| compound | space group | system | functional | remark | result | observed |
|---|---|---|---|---|---|---|
| Ba2LaTaO6 | R-3 | neutral vacancy on the oxygen sublattice (VO), 30-atom cell | HSE03 | - | calculated widest gap near the Fermi level 3.345 eV; calculated gap between filled and empty levels 0.815 eV | - |
| ordered Hf0.75Zr0.25S1.25Se0.75 | Pm | neutral vacancy on the selenium sublattice (VSe) (site 3 of 3), 36-atom cell | DFT (LDA) | - | calculated widest gap near the Fermi level 0.759 eV; calculated gap between filled and empty levels 0.000 eV | - |
| Mg2TiSiO6 | Cm | neutral vacancy on the oxygen sublattice (VO) (next to 1 Si), 30-atom cell | DFT-PBEsol | - | calculated widest gap near the Fermi level 0.894 eV; calculated gap between filled and empty levels 0.781 eV | - |
| 3C-GaP | - | neutral oxygen in an interstitial position (O_i), 32-atom cell | HSE06@PBE | - | calculated widest gap near the Fermi level 2.049 eV; calculated gap between filled and empty levels 2.049 eV | undoped GaP (cubic, F-43m): band gap 2.26 eV (300 K) |
| ordered GaTe0.5Se0.5 | R3m | neutral vacancy on the selenium sublattice (VSe), 28-atom cell | HSE06@PBE | - | calculated widest gap near the Fermi level 0.514 eV; calculated gap between filled and empty levels 0.514 eV | GaTe0.5Se0.5 (alloy, monoclinic, C2/m): band gap 1.8 eV (nanostructure, photoluminescence) |
| Li3NbS4 | P-43m | gallium dopant on a lithium site (GaLi), 16.7% Ga | HSE06@PBE | - | calculated widest gap near the Fermi level 2.810 eV; calculated gap between filled and empty levels 2.810 eV | - |
| orthorhombic BaTiO3 | - | - | DFT-PBE | - | calculated widest gap near the Fermi level 2.389 eV; calculated gap between filled and empty levels 2.389 eV | BaTiO3 (P4mm): band gap 3.3 eV (n-type) |
| In4P3Sb | I-42m | neutral P-on-Sb antisite, 32-atom cell | PBE+D3(BJ) | - | calculated widest gap near the Fermi level 0.338 eV; calculated gap between filled and empty levels 0.338 eV | - |
| ordered W0.5Mo0.5S0.75Se1.25 | P3m1 | - | DFT-PBEsol | - | calculated widest gap near the Fermi level 0.655 eV; calculated gap between filled and empty levels 0.655 eV | - |
| GeSi5 | Cm | Sb substituting for Ge (site 1 of 2), 16.7% Sb | DFT-PBEsol | - | calculated widest gap near the Fermi level 0.275 eV; calculated gap between filled and empty levels 0.000 eV | - |
| Mg5CdO6 | C2/m | neutral vacancy on the oxygen sublattice (VO) (next to 2 Cd and 4 Mg), 24-atom cell | PBE0 | - | calculated widest gap near the Fermi level 3.865 eV; calculated gap between filled and empty levels 3.865 eV | - |
| InGa2AlAs4 | P-4m2 | neutral In vacancy, 64-atom cell | r2SCAN+D3(BJ) | - | calculated widest gap near the Fermi level 0.812 eV; calculated gap between filled and empty levels 0.000 eV | - |
| ordered Ge0.5Si0.5O2 | C222_1 | neutral silicon-on-germanium antisite (SiGe), 24-atom cell | AM05 | - | calculated widest gap near the Fermi level 4.662 eV; calculated gap between filled and empty levels 4.662 eV | - |
| Na11MgAg4O8 | C2 | - | DFT-PBEsol | - | calculated widest gap near the Fermi level 0.903 eV; calculated gap between filled and empty levels 0.000 eV | - |
| Si2GeN4 | P2_1/m | neutral vacancy on the nitrogen sublattice (VN) (site 2 of 4), 28-atom cell | mBJ | - | calculated widest gap near the Fermi level 1.379 eV; calculated gap between filled and empty levels 0.000 eV | - |
| ordered Sc0.2In0.6Al0.2N | R3m | - | DFT-PBE | - | calculated widest gap near the Fermi level 0.671 eV; calculated gap between filled and empty levels 0.671 eV | - |
| ordered BaZr0.5Ti0.5O3 | Fm-3m | - | LDA+U | - | calculated widest gap near the Fermi level 2.573 eV; calculated gap between filled and empty levels 2.573 eV | BaZr0.5Ti0.5O3 (alloy, Pm-3m): band gap 3.3 eV (diffuse reflectance) |
| Al6P5As | Pm | - | RPBE | - | calculated widest gap near the Fermi level 1.454 eV; calculated gap between filled and empty levels 1.454 eV | - |
| ordered Hf0.5Zr0.5O2 | P-4m2 | neutral zirconium-on-hafnium antisite (ZrHf), 24-atom cell | DFT-PBEsol | - | calculated widest gap near the Fermi level 4.065 eV; calculated gap between filled and empty levels 4.065 eV | - |
| ordered W0.5Mo0.5Se2 | P-6m2 | neutral vacancy on the selenium sublattice (VSe) (next to 3 W), 24-atom cell | HSE06@PBE | - | calculated widest gap near the Fermi level 1.082 eV; calculated gap between filled and empty levels 1.082 eV | W0.5Mo0.5Se2 (monolayer, P63/mmc): optical gap 1.57 eV (monolayer, 300 K, photoluminescence) |
| K2AgAs | Cmcm | - | HSE06@PBE | - | calculated widest gap near the Fermi level 1.703 eV; calculated gap between filled and empty levels 1.703 eV | - |
| GeSb2Te4 | - | sheet | HSE03 | - | calculated widest gap near the Fermi level 0.496 eV; calculated gap between filled and empty levels 0.496 eV | - |
| ordered Hf0.25Zr0.25Ti0.5O2 | P2 | neutral copper in an interstitial position (Cu_i), 36-atom cell | DFT-PBE | - | calculated widest gap near the Fermi level 1.151 eV; calculated gap between filled and empty levels 0.000 eV | - |
| WMoSe3Te | P3m1 | In substituting for W, 1 in 4 | hybrid DFT (HSE06) | doubtful: the moment doesn't fit the electron count, so bands are partly filled on this k-mesh | calculated widest gap near the Fermi level 0.259 eV; calculated gap between filled and empty levels 0.000 eV; net spin moment of the cell 1.5 μB; largest spin moment on one atom 0.225 μB | - |
| Si3Sn | P-4m2 | neutral Si-on-Sn antisite, under +1.6% of biaxial strain in the (001) plane, 32-atom cell | DFT (r2SCAN) | - | calculated widest gap near the Fermi level 0.562 eV; calculated gap between filled and empty levels 0.562 eV | - |
| ordered Cd0.5Zn0.5SnO3 | R3 | antimony dopant on a tin site (SbSn) (site 2 of 2), 1 in 8 | DFT-PBE | - | calculated widest gap near the Fermi level 0.909 eV; calculated gap between filled and empty levels 0.000 eV | - |
| ordered Cd0.5Zn0.5Se | R3m | under +2% of biaxial strain in the (0001) plane ({111} on the underlying cubic axes) | PBE0@PBE | - | calculated widest gap near the Fermi level 2.478 eV; calculated gap between filled and empty levels 2.478 eV | unstrained Cd0.5Zn0.5Se (alloy, F-43m): band gap 2.1 eV (experimental value quoted from Adachi's 2009 compilation) |
| CdZn2S3 | I-4m2 | - | PBE0 | - | calculated widest gap near the Fermi level 3.423 eV; calculated gap between filled and empty levels 3.423 eV | - |
| ordered HfNI0.5Br0.5 | - | two-dimensional (2D) nanosheet | hybrid DFT (HSE06) | - | calculated widest gap near the Fermi level 1.858 eV; calculated gap between filled and empty levels 1.858 eV | - |
| InGa2Al3N6 | P3m1 | silicon dopant on an aluminum site (SiAl) (site 2 of 3), 1 in 9 | DFT-PBE | - | calculated widest gap near the Fermi level 0.565 eV; calculated gap between filled and empty levels 0.000 eV | - |
| ordered Sn0.25Ge0.5Si0.25O2 | C2/m | chlorine dopant on an oxygen site (ClO) (next to 2 Ge and 1 Si), 6.25% Cl | DFT (r2SCAN) | - | calculated widest gap near the Fermi level 2.132 eV; calculated gap between filled and empty levels 0.000 eV | - |
| ordered W0.75Mo0.25S2 | Pmm2 | - | HSE06@PBE | - | calculated widest gap near the Fermi level 1.329 eV; calculated gap between filled and empty levels 1.329 eV | W0.75Mo0.25S2 (alloy, P63/mmc): optical gap 1.9 eV (1 layer, reflectance contrast at room temperature) |